PBEsol predicts that Ga2AlN2As in No. 156 has a unit-cell edge length a of 3.348 Å and a c of 8.735 Å.
PBEsol predicts that AgCuI2 in No. 156 has a unit-cell edge length a of 4.320 Å and a c of 7.311 Å.
PBE predicts that KSbSe2 in No. 13 has a unit-cell edge length a of 6.685 Å, a lattice constant b of 6.632 Å, a c of 13.53 Å, a mass density of 3.820 g cm⁻³, a mean nearest-neighbour (NN) spacing of 2.777 Å and a ∠(a, c) of the conventional cell of 112.5 °.
PBEsol gives Si4Ge3Sn in No. 6 a unit-cell edge length a of 6.583 Å, a lattice constant b of 3.984 Å, a c of 6.908 Å, a mass density of 4.114 g cm⁻³, a mean nearest-neighbour (NN) spacing of 2.403 Å and a mean Sn–neighbor distance (4 nearest neighbors) of 2.570 Å.
PBEsol gives Ni-site Ag (next to 4 Ni and 8 Zn) in CuNi3Zn4 in No. 139 (under +1.6% of biaxial strain in the (001) plane, 16.7% Ag) a unit-cell edge length a of 5.351 Å, a ⟨d_NN⟩ (dopant site, 12-fold coordination) of 2.634 Å and a lattice volume change on a per-atom basis of 3.240 %.
PBE gives Bi-site Cd in rhombohedral BiFeO3 in No. 161 (1 in 6) a unit-cell edge length a of 5.567 Å, a c of 13.89 Å, a ⟨d_NN⟩ (dopant site, 6-fold coordination) of 2.390 Å and a lattice volume change on a per-atom basis of -3.035 %.
PBEsol predicts that Cu2ZnHfSe4 in C2 has a unit-cell edge length a of 7.954 Å, a lattice constant b of 11.34 Å, a c of 5.624 Å, a mass density of 6.360 g cm⁻³, a mean nearest-neighbour (NN) spacing of 2.421 Å and a mean Hf–neighbor distance (4 nearest neighbors) of 2.524 Å.
PBEsol gives Hg substituting for Ag (next to 9 Ag, 1 Bi, 3 Sb and 1 Sr) in SrAg4SbBi in R3m (1 in 16) a unit-cell edge length a of 4.726 Å, a c of 25.16 Å, a ⟨d_NN⟩ (dopant site, 14-fold coordination) of 3.157 Å and a lattice volume change on a per-atom basis of 0.644 %.
PBE gives GdScO3 in No. 164 a unit-cell edge length a of 3.587 Å, a c of 23.03 Å, a mass density of 6.477 g cm⁻³, a mean nearest-neighbour (NN) spacing of 2.225 Å and a mean Gd–neighbor distance (7 nearest neighbors) of 2.390 Å. As measured, GdScO3 (perovskite, Pnma) has a density of 6.638 g/cm³ (from unit-cell volume).
PBE predicts that V substituting for Ti (site 3 of 3) in ZrTi3Si4 in Pm (8.33% V) has a unit-cell edge length a of 5.090 Å, a lattice constant b of 3.680 Å, a c of 6.655 Å, a ⟨d_NN⟩ (dopant site, 7-fold coordination) of 2.664 Å and a lattice volume change on a per-atom basis of -0.667 %.
PBE gives S-phase MgCuAl2 a unit-cell edge length a of 4.032 Å, a lattice constant b of 9.303 Å, a c of 7.111 Å, a mass density of 3.532 g cm⁻³, a mean nearest-neighbour (NN) spacing of 2.547 Å and a shortest nearest-neighbor distance of 2.513 Å. Experimentally, it has a = 4.012, b = 9.265, c = 7.124 Å (diffraction, on the paper's own axes).
PBE predicts that Pb2ZrTiO6 in No. 44 has a unit-cell edge length a of 5.806 Å, a lattice constant b of 8.098 Å and a c of 5.917 Å.
PBEsol predicts that 3R-AgInO2 has a unit-cell edge length a of 3.283 Å, a c of 18.82 Å, a mass density of 7.225 g cm⁻³, a mean nearest-neighbour (NN) spacing of 2.091 Å and a shortest nearest-neighbor distance of 2.061 Å. As measured, it has a = 3.276, c = 18.875 Å (3-layer polytype, powder X-ray diffraction).
r2SCAN predicts that ThHf2O6 in No. 162 has a unit-cell edge length a of 5.442 Å and a c of 4.950 Å.
PBEsol predicts that ZnGeCSe in I212121 has a unit-cell edge length a of 4.918 Å, a lattice constant b of 5.102 Å and a c of 10.61 Å.
PBE predicts that TiVSi4 in No. 38 has a unit-cell edge length a of 3.569 Å, a lattice constant b of 3.485 Å, a c of 13.23 Å, a mass density of 4.262 g cm⁻³, a mean nearest-neighbour (NN) spacing of 2.484 Å and a shortest nearest-neighbor distance of 2.397 Å.